Computed values

formula & space group & theory & result & experiment \\
\hline
Na3CrCl6 & P-31c & r2SCAN+U shifted to the HSE06 gap & refractive index at long wavelengths 1.68; electronic permittivity 2.83; refractive index at 589 nm 1.72; birefringence at long wavelengths 0.009; birefringence at 589 nm 0.011; Abbe number 28 & - \\
YMgInTe3 & Cmcm & r2SCAN+rVV10 shifted to the HSE06 gap & refractive index at long wavelengths 2.97; electronic permittivity 8.82; refractive index at 589 nm 3.49; birefringence at long wavelengths 0.093; birefringence at 589 nm 0.145; onset of direct absorption at 1 per μm 2.34 eV & - \\
Cu3VSeS3 & R3m & r2SCAN shifted to the HSE06 gap & refractive index at long wavelengths 2.71; electronic permittivity 7.34; refractive index at 589 nm 3.14; birefringence at long wavelengths 0.039; birefringence at 589 nm 0.059; onset of direct absorption at 1 per μm 2.46 eV & - \\
Rb3Cd2CrCl9 & C2/m & r2SCAN+U+rVV10 shifted to the HSE06 gap & refractive index at long wavelengths 1.77; electronic permittivity 3.15; refractive index at 589 nm 1.87; birefringence at long wavelengths 0.048; birefringence at 589 nm 0.198; onset of direct absorption at 1 per μm 2.24 eV & - \\
NaHgMnCl5 & C2/c & r2SCAN+U+rVV10 shifted to the HSE06 gap & refractive index at long wavelengths 1.82; electronic permittivity 3.32; refractive index at 589 nm 1.87; birefringence at long wavelengths 0.041; birefringence at 589 nm 0.048; Abbe number 21 & - \\
tetragonal BiOBr & P4/nmm & r2SCAN+rVV10 shifted to the HSE06 gap & refractive index at long wavelengths 2.44; electronic permittivity 5.95; refractive index at 589 nm 2.56; birefringence at long wavelengths 0.204; birefringence at 589 nm 0.235; Abbe number 17 & BiOBr (layered BiOBr, P4/nmm): refractive index = 2.2 (nanostructure, at 1550 nm, in the basal plane, spectral ellipsometry) \\
CdBeTe2 & P-4m2 & r2SCAN shifted to the HSE06 gap+SOC & refractive index at long wavelengths 2.68; electronic permittivity 7.16; refractive index at 589 nm 2.94; birefringence at long wavelengths 0.072; birefringence at 589 nm 0.056; onset of direct absorption at 1 per μm 2.40 eV & - \\
CdSnSBr2 & Cmcm & r2SCAN+rVV10 shifted to the HSE06 gap & refractive index at long wavelengths 2.39; electronic permittivity 5.72; refractive index at 589 nm 2.54; birefringence at long wavelengths 0.078; birefringence at 589 nm 0.086; Abbe number 12 & - \\
Ga4SnSe7 & Pc & r2SCAN+rVV10 shifted to the HSE06 gap & refractive index at long wavelengths 2.64; electronic permittivity 6.95; refractive index at 589 nm 2.85; birefringence at long wavelengths 0.067; birefringence at 589 nm 0.099; onset of direct absorption at 1 per μm 2.79 eV & - \\
Ba4LaRu3O12 & Cm & r2SCAN shifted to the HSE06 gap & refractive index at long wavelengths 2.46; electronic permittivity 6.06; refractive index at 589 nm 3.24; birefringence at long wavelengths 0.557; birefringence at 589 nm 1.744; onset of direct absorption at 1 per μm 1.71 eV & - \\
Hg2MnF8 & C2/m & r2SCAN+U shifted to the HSE06 gap & refractive index at long wavelengths 1.78; electronic permittivity 3.19; refractive index at 589 nm 1.83; birefringence at long wavelengths 0.101; birefringence at 589 nm 0.116; Abbe number 23 & - \\
α-Cu2V2O7 & - & r2SCAN shifted to the HSE06 gap & refractive index at long wavelengths 2.15; electronic permittivity 4.62; refractive index at 589 nm 2.24; birefringence at long wavelengths 0.126; birefringence at 589 nm 0.142; Abbe number 15 & Cu2V2O7 (β, C2/c): refractive index = 2.055 (at 589 nm) \\